| formula | symmetry | method | calculated direct band gap [eV] | experimental value |
|---|---|---|---|---|
| Na2UF6 | C2/m | r2SCAN+U | 2.29 | - |
| SnHgTl2Se4 | I-42m, no. 121 | DFT-PBE | 0.79 | band gap = 1.26 eV |